| Compound | Symmetry | Case | experiment | Method | Result |
|---|---|---|---|---|---|
| B2NP | P3m1 | at 2 GPa | - | PBE+D3(BJ) | a 2.677 angstrom; unit-cell parameter c 18.32 angstrom; density ρ 2.918 g/cm^3; mean nearest-neighbor separation 1.681 angstrom; min. B–1NN distance 1.531 angstrom; maximum distance from B to its first-shell neighbors 1.897 angstrom |
| Cs₂CuInI₆ | #225 | - | - | PBE | a 11.78 angstrom; density ρ 4.894 g/cm^3; mean nearest-neighbor separation 3.137 angstrom; min. Cu–1NN distance 2.857 angstrom; maximum distance from Cu to its first-shell neighbors 2.857 angstrom |
| MoNiP₂ | #164 | (0001) in-plane biaxial strain of +1.6% | - | PBEsol | a 3.363 angstrom; unit-cell parameter c 5.464 angstrom; density ρ 6.723 g/cm^3; mean nearest-neighbor separation 2.327 angstrom; min. Ni–1NN distance 2.275 angstrom; maximum distance from Ni to its first-shell neighbors 2.275 angstrom |
| ZnSO₄ | #62 | (100) in-plane biaxial strain of -1% | ZnSO4 (Pnma): a = 8.58, b = 6.73, c = 4.77 Å (diffraction, on the paper's own axes); unstrained ZnSO4 (Pnma): density = 3.8 g/cm³ | PBE | a 8.762 angstrom; b-axis lattice constant 6.766 angstrom; unit-cell parameter c 4.797 angstrom; density ρ 3.771 g/cm^3; mean nearest-neighbor separation 1.572 angstrom; min. Zn–1NN distance 1.991 angstrom |
| H₂MnO₂ | - | 2D form | - | PBEsol | a 3.286 angstrom; thickness excluding van der Waals radii 4.060 angstrom; min. Mn–1NN distance 2.172 angstrom; maximum distance from Mn to its first-shell neighbors 2.172 angstrom |
| Y₂AlBN₄ | #156 | P = 8 GPa | - | PBEsol | a 3.302 angstrom; unit-cell parameter c 10.50 angstrom; density ρ 4.550 g/cm^3; mean nearest-neighbor separation 1.831 angstrom; mean Y-site bond distance (CN = 4) 2.140 angstrom |
| NaBiS2 | P4/mmm | at 1 GPa | - | r2SCAN | a 4.039 angstrom; unit-cell parameter c 5.501 angstrom; density ρ 5.480 g/cm^3; mean nearest-neighbor separation 2.750 angstrom; min. Na–1NN distance 2.750 angstrom; maximum distance from Na to its first-shell neighbors 2.856 angstrom |
| B27 TiSi | - | -1% uniaxial strain parallel to [100] | TiSi (Pnma): a = 6.55, b = 3.64, c = 4.99 Å (published cell of synthetic TiSi, on the paper's own axes); unstrained TiSi (orthorhombic, Pnma): density = 4.32 g/cm³ (theoretical density) | LDA | a 6.343 angstrom; b-axis lattice constant 3.611 angstrom; unit-cell parameter c 4.940 angstrom; density ρ 4.459 g/cm^3; mean nearest-neighbor separation 2.454 angstrom; min. Ti–1NN distance 2.527 angstrom |
| fcc Ca | - | P = 1 GPa | Ca (α fcc, Fm-3m) at ambient pressure: density = 1550 kg/m³ (298 K); Ca (α, fcc, Fm-3m) at ambient pressure: a = 5.56 Å (298 K) | PBE | a 5.431 angstrom; density ρ 1.662 g/cm^3; mean nearest-neighbor separation 3.840 angstrom; min. Ca–1NN distance 3.840 angstrom; maximum distance from Ca to its first-shell neighbors 3.840 angstrom; relative volume change -5.102 % |
| PbCdSSe | #156 | -1% uniaxial strain parallel to [112̄0] | - | r2SCAN | a 4.069 angstrom; unit-cell parameter c 7.009 angstrom; density ρ 7.170 g/cm^3; mean nearest-neighbor separation 2.845 angstrom; min. S–1NN distance 2.738 angstrom; maximum distance from S to its first-shell neighbors 3.054 angstrom |
| Ir3AgCu4Al8 | Cm | -0.5% biaxial strain in the (100) plane | - | PBE | a 17.35 angstrom; b-axis lattice constant 4.196 angstrom; unit-cell parameter c 7.242 angstrom; density ρ 7.945 g/cm^3; mean nearest-neighbor separation 2.503 angstrom; min. Al–1NN distance 2.429 angstrom |
| WReO₆ | #123 | (001) in-plane biaxial strain of -3.6% | - | PBE | a 3.663 angstrom; unit-cell parameter c 7.646 angstrom; density ρ 7.544 g/cm^3; mean nearest-neighbor separation 1.844 angstrom; maximum distance from O to its first-shell neighbors 1.939 angstrom; strain component in the direction normal to (001) 0.585 % |
| L12 VPt₃ | - | (111) in-plane biaxial strain of -1.5% | unstrained VPt3 (Pm-3m): a = 3.87 Å (diffraction) | PBE | a 3.892 angstrom; density ρ 17.92 g/cm^3; mean nearest-neighbor separation 2.728 angstrom; min. Pt–1NN distance 2.728 angstrom; maximum distance from Pt to its first-shell neighbors 2.776 angstrom; strain component in the direction normal to (111) 1.103 % |
| hexagonal BaTiO₃ | - | - | a = 5.724, c = 13.965 Å (6H perovskite), density = 5.806 g/cm³ (hexagonal) | PBE | a 5.775 angstrom; unit-cell parameter c 14.07 angstrom; density ρ 5.718 g/cm^3; mean nearest-neighbor separation 2.159 angstrom; min. Ba–1NN distance 2.837 angstrom; maximum distance from Ba to its first-shell neighbors 3.010 angstrom |
| RuIrCo₂ | #12 | -1.6% uniaxial strain parallel to [010] | - | PBE | a 8.514 angstrom; b-axis lattice constant 2.596 angstrom; unit-cell parameter c 4.601 angstrom; density ρ 13.63 g/cm^3; mean nearest-neighbor separation 2.580 angstrom; min. Co–1NN distance 2.576 angstrom |
| RbScTi₂O₆ | #121 | P = 2.5 GPa | - | r2SCAN | a 5.351 angstrom; unit-cell parameter c 7.837 angstrom; density ρ 4.768 g/cm^3; mean nearest-neighbor separation 2.059 angstrom; min. O–1NN distance 1.959 angstrom; maximum distance from O to its first-shell neighbors 2.151 angstrom |
| Ni₂Ge | #194 | - | a = 3.95, c = 5.04 Å (NiAs type) | PBE | a 4.027 angstrom; unit-cell parameter c 5.097 angstrom; density ρ 8.816 g/cm^3; mean nearest-neighbor separation 2.400 angstrom; min. Ge–1NN distance 2.325 angstrom; maximum distance from Ge to its first-shell neighbors 2.651 angstrom |
| CeYCo₄Si₄ | #12 | (001) in-plane biaxial strain of +2% | - | LDA | a 10.57 angstrom; b-axis lattice constant 3.914 angstrom; unit-cell parameter c 7.563 angstrom; density ρ 6.605 g/cm^3; mean nearest-neighbor separation 2.383 angstrom; min. Si–1NN distance 2.224 angstrom |
| Cu2InAlO4 | C2/m | +0.5% biaxial strain in the (001) plane | - | PBEsol | a 11.55 angstrom; b-axis lattice constant 3.069 angstrom; unit-cell parameter c 5.405 angstrom; density ρ 5.838 g/cm^3; mean nearest-neighbor separation 1.887 angstrom; min. In–1NN distance 2.149 angstrom |
| rhombohedral double perovskite Ba₂BiTaO₆ | - | (0001) in-plane biaxial strain of +0.8% | - | PBEsol | a 6.121 angstrom; unit-cell parameter c 14.47 angstrom; density ρ 8.069 g/cm^3; mean nearest-neighbor separation 2.172 angstrom; min. Bi–1NN distance 2.348 angstrom; maximum distance from Bi to its first-shell neighbors 2.348 angstrom |
| PbGa₄Te₇ | #164 | - | - | PBE+D3(BJ) | a 4.130 angstrom; unit-cell parameter c 21.84 angstrom; density ρ 7.100 g/cm^3; mean nearest-neighbor separation 2.857 angstrom; min. Te–1NN distance 2.773 angstrom; maximum distance from Te to its first-shell neighbors 3.187 angstrom |
| AlB₂ | #191 | (0001) in-plane biaxial strain of -3% | unstrained AlB2 (P6/mmm): density = 3.19 g/cm³ (298 K); unstrained AlB2 (hexagonal, P6/mmm): a = 3.006 Å | PBEsol | a 2.911 angstrom; unit-cell parameter c 3.278 angstrom; density ρ 3.355 g/cm^3; mean nearest-neighbor separation 1.903 angstrom; min. Al–1NN distance 2.348 angstrom; maximum distance from Al to its first-shell neighbors 2.348 angstrom |
| AuCuSn₂ | #164 | -3% uniaxial strain parallel to [0001] | unstrained AuCuSn2 (P-3m1): a = 4.26, c = 5.269 Å (single crystal, X-ray diffraction) | PBEsol | a 4.263 angstrom; unit-cell parameter c 5.092 angstrom; density ρ 10.32 g/cm^3; mean nearest-neighbor separation 2.635 angstrom; min. Sn–1NN distance 2.724 angstrom; maximum distance from Sn to its first-shell neighbors 2.821 angstrom |
| Ba₅Bi₃ | #193 | - | a = 10.13, c = 7.79 Å (Mn5Si3 type, X-ray diffraction), density = 6.31 g/cm³ (Mn5Si3 type, X-ray diffraction) | PBEsol | a 10.17 angstrom; unit-cell parameter c 7.778 angstrom; density ρ 6.259 g/cm^3; mean nearest-neighbor separation 3.543 angstrom; min. Bi–1NN distance 3.492 angstrom; maximum distance from Bi to its first-shell neighbors 4.496 angstrom |